1. Au2 Mn1 Sn1 (Fm-3m, cubic): DFT (PBEsol) net magnetic moment μ 1.04 μB/atom
2. Ba2MnVO6 (Pmm2), +3% biaxial strain in the (001) plane, other dimensions held: DFT (PBEsol) net magnetic moment μ 0.39 μB/atom
3. chromium tantalate (Pmn2<sub>1</sub>, orthorhombic), FM ordering: r2SCAN meta-GGA net magnetic moment μ 0.50 μB/atom
4. Al1 Bi2 Fe1 O6 (R-3, rhombohedral): DFT (PBE) net magnetic moment μ 0.50 μB/atom
5. rock-salt cerium antimonide, ε<sub>biax</sub> = +2% in the (001) plane: DFT (PBEsol) net magnetic moment μ 0.40 μB/atom; vs experiment: unstrained CeSb (field-aligned paramagnetic phase above the 1/3 plateau, Fm-3m): saturation moment per atom 1 μB (single crystal, SQUID magnetometry)
6. iron (I4/mmm, tetragonal), ε_[100] = +0.8%, uniaxial: DFT-LDA net magnetic moment μ 0.00 μB/atom; vs experiment: Fe (bct, I4/mmm): saturation moment per atom 2.2 μB (40 K, 0.8 nm film on MgO(001), Au capped, polarised neutron reflection)
7. Gd2Ag5Al5 (Pmmm): PBE+U net magnetic moment μ 0.00 μB/atom
8. Mn2AsCl (P4mm), -1.2% biaxial strain in the (001) plane: DFT-LDA net magnetic moment μ 0.00 μB/atom
9. C4 Fe3 V3 (Amm2, orthorhombic): DFT (PBE) net magnetic moment μ 0.00 μB/atom
10. Mo1 S4 V1 (P-3m1, trigonal): PBE+D3(BJ) net magnetic moment μ 0.13 μB/atom
11. Fe1 Ni1 Pt1 Ta1 (P4mm, tetragonal): DFT (PBEsol) net magnetic moment μ 0.86 μB/atom
12. Ag3Co3MnO8 (R-3m): PBE+U net magnetic moment μ 0.20 μB/atom